Task: estimate the r2SCAN+rVV10 result for PdSbZr (Pnma).
Answer: width of the central 80% of the occupied Pd d states 3.48 eV

Q: What does DFT-r2SCAN give for Fe3Ni3Ge2 (P-4m2)?
A: The ΔEf is -0.14 eV per atom.

Q: What does r2SCANh give for Fe2O(AsO4) (I41/amd)?
A: The ΔEf is -1.58 eV per atom.

Q: What does DFT-r2SCAN give for AlLi₂W (P4/nmm)?
A: The V/N is 17.3 Å^3/atom.

Q: What does r2SCAN+rVV10 give for AuLa₂OP₂ (C2/m)?
A: The computed band gap Eg is 0.00 eV.

Task: estimate the DFT-PBE result for C15 Fe₂Zr (Fd-3m).
Answer: magnetic moment per atom 1.02 μ_B/atom
When it is measured, the saturation moment per atom is 1.07 μB (C15, 4.2 K).

Q: What does r2SCAN+rVV10 give for Sb4O4(SO4)(OH)2 (Pca21)?
A: The V/N is 14.1 Å^3/atom.
As measured, it has a volume of 14.16 Å³/atom (diffraction).

Q: What does DFT-PBE give for W3MoAl4 (P4mm)?
A: The ρ is 10.08 g/cm³, the E_hull (compound itself excluded from the hull) is 65 meV per atom, the cohesive energy Ec is 5.78 eV per atom and the N(EF) is 0.45 per eV per atom.